Within PBEsol, B1 Eu1 Pd3 (#221) is found to have a lattice constant a of 4.295 Å, a mass per unit volume of 10.10 g/cc and a nearest-neighbor distance averaged over all atoms of 2.325 Å. When it is measured, a = 4.196 Å (diffraction).
Ba1 O8 Sr3 (#69) (-3% [001] uniaxial strain) was studied in r²SCAN, where its mean atomic volume equals 15.7 Å³ per atom.
Within HSE06, Co2CuIn4 (C2/m) (on the lattice of Co2CuAl4) is found to have a magnetic moment per atom of 0.35 μB per atom.
OsF6 (P-31m) was studied in EV93, where its magnetic moment per atom equals 0.29 μB per atom.
Ag2 Al3 Pd1 (#156) was studied in EAM (force field) (remark: doubtful: it relaxed to a cell whose proportions differ from the given one's by over 8%), where its G_Hill equals 32.73 GPa, its Hill-averaged Young's modulus equals 89.48 GPa, its c11 equals 175.7 GPa, its c12 equals 100.3 GPa, its c13 equals 73.77 GPa and its c33 equals 166.9 GPa.
Within PET-OMAD-S (machine-learned potential), Hf1 Zn7 (#225) is found to have a G_Hill of 31.68 GPa, a Hill-averaged Young's modulus of 85.85 GPa, a c11 of 120.6 GPa, a c12 of 87.58 GPa, a c44 of 48.95 GPa and a Poisson's ratio (Voigt–Reuss–Hill average) of 0.355.
At1 Br2 F1 (#36) was studied in TASK, where its hole effective mass m_h* harmonically averaged over directions equals 1.845 m0.
Within rVV10, C₂H₆Hg₂O₆S₂ (#15) (6 GPa) is found to have an average electron effective mass of 0.69 m0.
Within r²SCAN, As3 Cd1 Cs1 Zn3 (#25) is found to have an E_f of -0.37 eV atom⁻¹.
Co8 In3 Mn4 Zn1 (#221) was studied in vdW-DF2, where its calculated energy gap equals 0.00 eV.
Within HSE06, Ge1 Mn8 (#139) ((001) in-plane biaxial strain of -1.6%) is found to have a mean atomic volume of 10.5 Å³ per atom.
B4 Rh2 Ta1 (#71) (lattice fixed to that of TaCo₂B₄) was studied in r²SCAN, where its DOS near E_F (about ±0.2 eV) equals 0.174 states/eV per atom, its G_Hill equals 255.2 GPa, its Hill-averaged Young's modulus equals 658.2 GPa, its Poisson's ratio (Voigt–Reuss–Hill average) equals 0.290, its longitudinal sound velocity v_l (polycrystalline) equals 8.397 km s⁻¹ and its v_t (polycrystal) equals 4.569 km s⁻¹.
Within r²SCAN, Cl6 Pb1 Sr1 (#148) is found to have an average electron effective mass of 1.04 m0.
Ca1 Mg6 Pd1 (#123) was studied in rMGGAC, where its calculated energy gap equals 0.00 eV.
Ag1 Rh5 (#65) was studied in SevenNet-0 (machine-learned potential), where its G_Hill equals 55.67 GPa, its Hill-averaged Young's modulus equals 154.7 GPa, its Poisson's ratio (Voigt–Reuss–Hill average) equals 0.390, its longitudinal sound velocity v_l (polycrystalline) equals 5.119 km s⁻¹, its v_t (polycrystal) equals 2.176 km s⁻¹ and its elastic-constant Debye temperature T_D equals 299.3 K.
B1 Ga1 In3 Sb5 (#160) (-3% [0001] uniaxial strain) was studied in HSE06, where its calculated energy gap equals 0.00 eV.